First-principles data

When HfSi5N8 (space group Pm) (on the lattice of GeSi5N8) is calculated with PBEsol, the calculated smallest direct gap is 3.175 eV. We ran PBEsol on Ti2V2CN (space group C2/m) and found that its density of states within about 0.4 eV of the Fermi level is 0.618 states/eV per atom. We ran r²SCAN on HfWMo2N4 (space group C2/m) and found that its shortest distance from W to its first shell of neighbours is 2.186 Å and its longest distance from W to its first shell of neighbours is 2.233 Å. We ran PBE on L10 CoPt (spins alternating (001) planes) and found that its density of states within about 0.4 eV of the Fermi level is 1.337 states/eV per atom, its largest spin moment on one atom is 1.885 μB and its energy relative to the ferromagnetic start is 34.08 meV per Co atom. Experimentally, CoPt (P4/mmm) has an ordered moment of 1.7 μB (for Co, on a powder). When ordered Mg0.5Zn0.5O (space group Pmn21) (+1.6% biaxial strain in the (001) plane, other dimensions held) is calculated with PBE (remark: without LO-TO splitting), the top optical phonon is 509 cm⁻¹. We ran PBE on TaNbO5 (space group Pm) and found that its energy of formation is -2.77 eV per atom. When CePtSi2 (space group Cmcm) (-0.5% biaxial strain in the (100) plane) is calculated with PBE, the net moment is 0.09 μB per atom. We ran PBE on TiRh2CuAl8 (space group Cmmm) (+3% uniaxial strain along [001]) and found that its lattice constant a is 5.421 Å, its lattice constant b is 8.883 Å, its lattice constant c is 9.080 Å, its density is 4.049 g/cm³, its mean distance to the nearest neighbour is 2.609 Å and its shortest distance from Rh to its first shell of neighbours is 2.602 Å. We ran LDA on RuNi (space group R-3m) (-0.8% biaxial strain in the (0001) plane) (remark: doubtful) and found that its strain normal to the (0001) plane is 0.486 %. When ScInN2 (space group R-3m) is calculated with optB88-vdW, the lowest optical phonon at the zone centre (negative if imaginary) is 129.0 cm⁻¹. When Mo7W (space group Im-3m) (-1% uniaxial strain along [001]) is calculated with PBEsol, the volume is 15.3 Å³ per atom. When Ba2FeTaO6 (space group P4/mmm) is calculated with r²SCAN, the density of states within about 0.2 eV of the Fermi level is 0.139 states/eV per atom, the spin polarisation near the Fermi level is -66.55 % and the largest spin moment on one atom is 3.984 μB. We ran LDA (VWN) on Mg2OsH6 (space group Fm-3m) (-1.5% biaxial strain in the (111) plane) and found that its calculated smallest direct gap is 3.208 eV. When Mg3H4Se5 (space group P-3m1) (at 6 GPa) is calculated with PBE+D3(BJ), the lattice constant a is 3.912 Å, the lattice constant c is 14.10 Å, the density is 4.194 g/cm³, the mean distance to the nearest neighbour is 1.861 Å, the shortest distance from Mg to its first shell of neighbours is 2.593 Å and the longest distance from Mg to its first shell of neighbours is 2.717 Å. We ran PBEsol on a two-dimensional crystal of PbO (+1% biaxial strain in its plane) (remark: without LO-TO splitting) and found that its top optical phonon is 470 cm⁻¹. We ran rigid-ion Morse (force field) on TiSi3O8 (space group P2/m) and found that its volume is 8.8 Å³ per atom. When a two-dimensional crystal of TiSSe (on the lattice of ZrSSe) is calculated with PBEsol, the mean distance to the nearest neighbour is 2.502 Å, the height between the outermost atoms is 2.942 Å and the mean distance from the Ti site to its 6 nearest neighbours is 2.527 Å. When a two-dimensional crystal of WSe2 (+1% biaxial strain in its plane) is calculated with PBE (remark: without LO-TO splitting), the top optical phonon is 297 cm⁻¹. We ran PBE on Sc2YAl2N5 (space group C2/m) (remark: doubtful) and found that its mean electron mass is 0.33 electron masses. When Na4P3Br3 (space group Imm2) is calculated with r²SCAN+rVV10, the calculated smallest direct gap is 1.978 eV. When ordered Mg2Hf0.5Ti0.5O4 (space group P2221) is calculated with SevenNet-0 (machine-learned potential) (remark: without LO-TO splitting), the top optical phonon is 683 cm⁻¹. When a sheet of Si3H (+2% biaxial strain in its plane) is calculated with PET-MAD-S 1.6 (machine-learned potential), the energy relative to the unstrained cell is 7.680 meV/atom and the mean in-plane stress, positive in tension is 3.712 N/m. When Cd4Zn2S5Te (space group P3m1) (at 1 GPa) is calculated with PBE, the change in volume is -1.799 %. When ordered Hf0.5Zr0.5S0.5Se1.5 (space group P3m1) is calculated with PBE+D3(BJ), the energy of formation is -1.42 eV per atom. We ran HSE06@PBE on a two-dimensional crystal of ordered GaTe0.5Se0.25S0.25 (+1.2% biaxial strain in its plane) and found that its calculated band gap is 2.19 eV. We ran PBE on CdSnO3 (space group R32) (-1.5% biaxial strain in the (11-20) plane) and found that its energy relative to the unstrained cell is 3.715 meV/atom and its mean in-plane stress, positive in tension is -2.930 GPa. We ran mBJ on Cu4TiS4 (space group I-42m) (at 10 GPa) and found that its calculated smallest direct gap is 1.920 eV. When CoGe (space group R-3m) (+1% biaxial strain in the (11-20) plane) is calculated with PBE, the net moment is 0.16 μB per atom. When a two-dimensional crystal of PbSn3O4 is calculated with PBE+D3 (remark: doubtful), the electron affinity is 2.39 eV. We ran LAK on AlBNAs (space group R3m) (at 2 GPa) and found that its density of states within about 0.2 eV of the Fermi level is 0.142 states/eV per atom. When Ag5NiSn2 (space group Pmm2) is calculated with SevenNet-l3i5 (machine-learned potential), the lowest optical phonon at the zone centre (negative if imaginary) is 32.44 cm⁻¹. We ran PBE+rVV10L on Pb2TiCrO6 (space group P4/mmm) and found that its net moment is 0.20 μB per atom.